Fe in Fm-3m, No. 225 by DFT (PBE) (remark: doubtful) → bulk modulus B<sub>0</sub> 287 GPa [measured: Fe (Im-3m): bulk modulus = 168.1 GPa (300 K, Vinet fit to the X-ray compression data of Dewaele et al.)]
ordered In<sub>0.6</sub>Ga<sub>0.4</sub>N in R3m, No. 160 by PET-OMAD-S (machine-learned potential) → bulk modulus B<sub>0</sub> 144 GPa
B1 BeSe by GFN1-xTB (tight binding) → bulk modulus B<sub>0</sub> 100 GPa [measured: BeSe (F-43m): bulk modulus = 92.2 GPa]
HfWZn6 in P4/mmm by PET-OMat-S (machine-learned potential) → bulk modulus B<sub>0</sub> 131 GPa
Cd2SeTe in R3m by PBE+D3(BJ) → bulk modulus B<sub>0</sub> 45 GPa
BAl3AsSb3 in R3m by SevenNet-l3i5 (machine-learned potential) → bulk modulus B<sub>0</sub> 59 GPa
Cd6S5Te in P3m1 by PET-OMat-S (machine-learned potential) → bulk modulus B<sub>0</sub> 49 GPa
Fe<sub>8</sub>CoNi<sub>3</sub> intermetallic in P-3m1, No. 164 by EAM (force field) → bulk modulus B<sub>0</sub> 135 GPa
Sc<sub>3</sub>LaN (scandium lanthanum nitride) in Pm-3m, No. 221 by PET-OMat-S (machine-learned potential) → bulk modulus B<sub>0</sub> 64 GPa
WZ AlAs by r2SCAN+D3(BJ)-ATM+SOC → bulk modulus B<sub>0</sub> 78 GPa [measured: AlAs (F-43m): bulk modulus = 78.1 GPa]
Hf3Ta3Al2C4 in P3m1 by MACE-MPA-0 (machine-learned potential) → bulk modulus B<sub>0</sub> 189 GPa
ordered W<sub>0.5</sub>Mo<sub>0.5</sub>GeSi in P4/mmm, No. 123 by MACE-MPA-0 (machine-learned potential) → bulk modulus B<sub>0</sub> 202 GPa
fluorite-type IrO<sub>2</sub> by SevenNet-0 (machine-learned potential) (remark: doubtful: the cell is unstable against strain in DFT) → bulk modulus B<sub>0</sub> 308 GPa
Sr<sub>6</sub>N<sub>2</sub>BiSb in Fm-3m, No. 225 by r2SCAN meta-GGA → bulk modulus B<sub>0</sub> 49 GPa
skutterudite NiAs<sub>3</sub> by SevenNet-l3i5 (machine-learned potential) → bulk modulus B<sub>0</sub> 97 GPa
Ge3Si7 in I-4m2 by GFN1-xTB (tight binding) → bulk modulus B<sub>0</sub> 82 GPa
Pt<sub>7</sub>Li intermetallic in Fm-3m, No. 225 by DFT (PBEsol) → bulk modulus B<sub>0</sub> 254 GPa
YIn<sub>2</sub>AlN<sub>4</sub> (yttrium indium aluminum nitride) in P2/m, No. 10 by DFT-LDA → bulk modulus B<sub>0</sub> 183 GPa
BaPbSn<sub>2</sub>O<sub>6</sub> (barium lead tin oxide) in P4/mmm, No. 123 by DFT (PBE) → bulk modulus B<sub>0</sub> 139 GPa
La<sub>2</sub>NiZnSe<sub>6</sub> (lanthanum nickel zinc selenide) in R-3, No. 148 by PET-OMAD-S (machine-learned potential) → bulk modulus B<sub>0</sub> 67 GPa
La<sub>2</sub>Ag<sub>4</sub>MgTl intermetallic in P4/mmm, No. 123 by PET-MAD-S 1.6 (machine-learned potential) → bulk modulus B<sub>0</sub> 57 GPa
HfGeSi<sub>2</sub>O<sub>8</sub> in Pmmm, No. 47 by DFT (PBEsol) → bulk modulus B<sub>0</sub> 249 GPa
MoAg in R-3m, on the lattice of MoCu by MACE-MPA-0 (machine-learned potential) → bulk modulus B<sub>0</sub> 441 GPa
PbSi<sub>2</sub>N<sub>4</sub> in Cc, No. 9 by GFN1-xTB (tight binding) → bulk modulus B<sub>0</sub> 145 GPa
CaGe<sub>2</sub> (calcium germanide) in P6<sub>3</sub>mc, No. 186 by PET-OMat-S (machine-learned potential) → bulk modulus B<sub>0</sub> 49 GPa
LaIn<sub>3</sub> intermetallic in Pm-3m, No. 221 by r2SCAN meta-GGA → bulk modulus B<sub>0</sub> 56 GPa
ordered AlP<sub>0.5</sub>As<sub>0.5</sub> in P3m1, No. 156 by DFT (PBE) → bulk modulus B<sub>0</sub> 75 GPa
Ta4VC5 in C2/m by MACE-MPA-0 (machine-learned potential) → bulk modulus B<sub>0</sub> 344 GPa
Ba2AsVO6 in Amm2 by MACE-MPA-0 (machine-learned potential) → bulk modulus B<sub>0</sub> 62 GPa
TaMoC<sub>2</sub> (tantalum molybdenum carbide) in P4/mmm, No. 123 by PET-MAD-S 1.6 (machine-learned potential) → bulk modulus B<sub>0</sub> 283 GPa
ordered Ta<sub>0.2</sub>Nb<sub>0.8</sub>N in P-6m2, No. 187 by PET-OMat-S (machine-learned potential) → bulk modulus B<sub>0</sub> 323 GPa
ZrPtS<sub>2</sub>Se<sub>2</sub> in P2/m, No. 10 by GFN1-xTB (tight binding) (remark: doubtful: it relaxed to a cell whose proportions differ from the given one's by over 8%) → bulk modulus B<sub>0</sub> 44 GPa